Cs2TiO(P2O7) (P212121): theory against experiment

Volume: calculated: r²SCAN 17.98 Å³/atom | measured: 17.94 Å³/atom (diffraction)